When IrPdNi2Si4 (Pm) (-1% biaxial strain in the (010) plane) is calculated with GGA-PBE, the density of states within about 0.2 eV of the Fermi level is 0.286 states/eV per atom. Measurements on GeSe (Pnma) find a band gap of 1.1 eV (orthorhombic distorted rocksalt). When α-GeSe (Pnma) is calculated with GW (G₀W₀@PBE), the calculated band gap is 0.9 eV. As measured, Si (Fd-3m) has a density of 2328 kg/m³ (300 K, n-type). As measured, unstrained Si (Si(IV), hexagonal hP4, P63/mmc) has a = 3.8, c = 6.28 Å (293 K, metastable phase). We ran GGA-PBEsol on hexagonal diamond Si (-0.75% (0001) biaxial strain) and found that its lattice constant a is 3.797 Å, its lattice constant c is 6.344 Å, its density is 2.355 g/cm³, its mean distance to the nearest neighbour is 2.337 Å, its shortest distance from Si to its first shell of neighbours is 2.337 Å and its longest distance from Si to its first shell of neighbours is 2.363 Å. When CdHgSTe (P3m1) (-0.5% biaxial strain in the (0001) plane) is calculated with Stillinger-Weber (force field), the lowest optical phonon at the zone centre (negative if imaginary) is 55.81 cm⁻¹. When Ta2Br (C2/m) is calculated with r²SCAN, the density of states within about 0.2 eV of the Fermi level is 0.725 states/eV per atom and the mean Fermi velocity is 3.909 10⁵ m/s. We ran PET-OMat-S (machine-learned potential) on bcc Fe (Im-3m) (-2% biaxial strain in the (001) plane) and found that its energy relative to the unstrained cell is 6.144 meV/atom and its mean in-plane stress, positive in tension is -4.371 GPa. In experiments on FePt (P4/mmm), the ordered moment is 2.8 μB (for Fe, by neutron diffraction, on a bulk sample). When fct FePt (+0.8% (001) biaxial strain) is calculated with LDA, the density of states within about 0.2 eV of the Fermi level is 0.725 states/eV per atom, the mean Fermi velocity is 4.538 10⁵ m/s, the spin polarisation near the Fermi level is -38.63 % and the largest spin moment on one atom is 2.865 μB. When NbTi$_{5}$O$_{12}$ (C2/m) (-2.4% (001) biaxial strain) is calculated with PET-MAD-S 1.6 (machine-learned potential), the volume is 10 Å³ per atom. We ran GGA-PBE on Ge$_{2}$ZrTiO$_{6}$ (R3m) and found that its hole mass (harmonic mean over directions) is 1.583 m_e and its energy relative to the Pmm2 structure is -83.92 meV/atom. When Zr$_{2}$TiPdSi$_{4}$ (Pm) (+4.5% [001] uniaxial strain) is calculated with AM05, the density of states within about 0.2 eV of the Fermi level is 0.435 states/eV per atom. We ran MACE-MPA-0 (machine-learned potential) on cubic SrZrO$_{3}$ (remark: without LO-TO splitting) and found that its top optical phonon is 550 cm⁻¹. We ran PET-OMAD-S (machine-learned potential) on InGa$_{5}$N$_{2}$As$_{4}$ (Pm) and found that its elastic Debye temperature is 341.5 K.